Computed values

With RS-DDH, we obtain for Al5P4Sb (space group Cm) a calculated Eg of 1.33 eV.
With PBEsol+DMFT, we obtain for MgScTi2N (space group P4/mmm) a calculated Eg of 0.00 eV.
With HSE06, we obtain for Zn₃CaSe₄ (space group R3m, #160) a calculated Eg of 2.25 eV.
With HSE12, we obtain for In₂CuSc₃ (space group P4/mmm, #123) a calculated Eg of 0.00 eV.
With r2SCAN, we obtain for Lu₃LaN₂Se₂F₂ (space group Cm, #8) ((010) biaxial strain, ε∥ = +1%, ε⊥ = 0) a calculated Eg of 1.90 eV.
With r2SCAN0, we obtain for Ag₃Na₃Sb₂ (space group R3̄m, #166) (uniaxial strain ∥ [0001]: +1%) a calculated Eg of 1.63 eV.
Calculations on In₃CuLa₄ (space group Pmm2, #25) (uniaxial strain ∥ [010]: -1%) with HISS+SOC yield a calculated Eg of 0.00 eV.
Calculations on BaSrRhNiO6 (space group F-43m) with HSE06 (remark: doubtful) yield a calculated Eg of 1.13 eV.
With rev-vdW-DF2, we obtain for NbScGe (space group P4/nmm, #129) a calculated Eg of 0.00 eV.
Calculations on RuNbB (space group P6̄2m, #189) with r2SCAN yield a calculated Eg of 0.00 eV. Experimentally, RuNbB (Pmma) has a band gap of 0 eV (a metal, no gap).
With DD-r2SCANH, we obtain for BN (space group F4̄3m, #216) a calculated Eg of 6.59 eV. When it is measured, the band gap is 6.4 eV (cubic).
Calculations on ZnRbP (space group P6̄m2, #187) with HSE06 yield a calculated Eg of 1.35 eV.
Calculations on WZ InAs with HISS yield a calculated Eg of 0.84 eV. As measured, InAs (wurtzite, P63mc) has a band gap of 0.48 eV (nanostructure, 10 K, polarized photocurrent spectroscopy).
Calculations on Pb2Hg2S3Se (space group R-3m) with PBEsol yield a calculated Eg of 0.00 eV.
With HSE06, we obtain for Al₃B₂N₄Sb (space group R3m, #160) a calculated Eg of 0.00 eV.
With r2SCAN, we obtain for HfZrMoIr (space group F-43m) a calculated Eg of 0.00 eV.
With r2SCAN+SOC, we obtain for AlB2-type HfB₂ a calculated Eg of 0.00 eV. Experimentally, it has a band gap of 0 eV (a metal, no gap).
Calculations on PbTe₂ (space group I4/mcm, #140) (shear strain of +2.25% between the [110] and [001] directions) with r2SCAN yield a calculated Eg of 0.00 eV.
Calculations on BiLi₂K (space group R3̄m, #166) with r2SCAN0 yield a calculated Eg of 1.56 eV.
Calculations on TaSe₂ (space group R3̄m, #166) (uniaxial strain ∥ [112̄0]: -1.5%) with r2SCAN+D3(BJ) yield a calculated Eg of 0.00 eV. In experiments on unstrained TaSe2 (2H, P63/mmc), the band gap is 0 eV (a metal, no gap).
With HSE06, we obtain for In₂Au (space group P4/mmm, #123) a calculated Eg of 0.00 eV. As measured, In2Au (Fm-3m) has a band gap of 0 eV (a metal, no gap).
Calculations on Nb₂TiCN₂ (space group P3̄m1, #164) with HSE06 yield a calculated Eg of 0.00 eV.
With HSE06, we obtain for TiC (space group P6/mmm, #191) a calculated Eg of 0.00 eV.
Calculations on Zn₃HgSSe₃ (space group Cm, #8) with LDA yield a calculated Eg of 0.36 eV.
Calculations on Ir₂Ti₆Ta₃Hf (space group R3m, #160) with vdW-DF3-opt2 yield a calculated Eg of 0.00 eV.
With rSCAN, we obtain for ordered PdGe₀.₅Si₀.₅ (space group P4mm, #99) a calculated Eg of 0.00 eV.
Calculations on La2Rh3Ge (space group R-3m) with r2SCAN yield a calculated Eg of 0.00 eV.
Calculations on MoCo (space group Pmma) with HISS yield a calculated Eg of 0.00 eV.
Calculations on BiSbTe₃ (space group P2₁/m, #11) with HSE06 yield a calculated Eg of 0.81 eV.
With PBEsol+DMFT, we obtain for Sc3Co2Ga (space group P4/mmm) (-3.6% uniaxial strain along [001], other dimensions held) a calculated Eg of 0.00 eV.
Calculations on IrScMgSi (space group F4̄3m, #216) with LDA yield a calculated Eg of 0.85 eV.
Calculations on GaAl₃PSb₃ (space group Amm2, #38) with HSE06 yield a calculated Eg of 0.42 eV.